DFT results

Cu2Pt (Fd-3m, No. 227) by DFT-PBEsol -> volume 12 Å³ per atom
Al8AsN7 (F-43m, No. 216) by DFT-r2SCAN -> electron effective mass 0.29 m_e
Sc2In3AlN6 (Cmmm) by DFT-PBEsol (remark: doubtful) -> relative permittivity εr (electronic contribution, averaged over directions) 9.199, long-wavelength index of refraction (isotropic average) 3.033
Ba4Sr2ZrO8 (I4/mmm, No. 139) by rigid-ion Morse (force field) -> volume 20 Å³ per atom
Sr2PdH4 (I4/mmm, No. 139) by DFT-HSE06 -> calculated energy gap 1.3 eV
Sc3RuAg2 (P4/mmm, No. 123), uniaxial [001] strain of +2%, laterally clamped by HSEsol (remark: without LO-TO splitting) -> top zone-centre optical mode 305 1/cm
cesium silver antimony chloride double perovskite (Fm-3m, No. 225) by DFT-r2SCAN -> min. optical phonon freq. at Γ (imag. as negative) 32.06 1/cm
Ga3BN3As (P3m1, No. 156) by MACE-MPA-0 (machine-learned potential) (remark: without LO-TO splitting) -> top zone-centre optical mode 762 1/cm
Ca2CdBr6 (C2/m) by SevenNet-l3i5+D3(BJ) (machine-learned potential) -> enthalpy of formation -1.9 eV/atom
ScGaAl2N4 (R3m, No. 160), (0001) plane strained biaxially by +0.75% by DFT-r2SCAN -> lattice parameter a 3.217 Å, length of lattice vector c 31.59 Å, mass per unit volume 3.953 g/cm3, average nearest-neighbor distance 1.934 Å, shortest Sc–X distance (X in the first shell) 2.032 Å, longest center-to-vertex distance in the Sc coordination polyhedron 2.129 Å
full-Heusler TiCo2Ge by DFT-PBEsol -> density of electronic states g(E) within roughly 0.2 eV on either side of the Fermi level 0.419 states/eV per atom, mean Fermi speed 2.534 10⁵ m/s, spin polarization near the Fermi level 22.93 %, largest local magnetic moment (spin contribution) 1.010 μ_B
Hf2Pt3 (I4/mmm) by PET-OMat-S (machine-learned potential) -> enthalpy of formation -1.1 eV/atom
RbVSe2 (I-4m2, No. 119) by PBEsol+DMFT -> calculated energy gap 0.0 eV
Cu3AsS4 (I-42m), +3% uniaxial strain along [100] by HSE03 (remark: doubtful) -> calculated energy gap 0.9 eV; vs lab value: unstrained Cu3AsS4 (I-42m): band gap = 1.2 eV
Sn5SiO12 (Cm, No. 8) by MACE-MPA-0 (machine-learned potential) -> highest Γ-point phonon frequency of the simulation cell 960.5 1/cm
Be4S3O (P-43m) by DFT-PBEsol -> min. optical phonon freq. at Γ (imag. as negative) 238.6 1/cm, relative permittivity εr (electronic contribution, averaged over directions) 5.266, long-wavelength index of refraction (isotropic average) 2.295, linear birefringence (e-ray index minus o-ray index) 0.000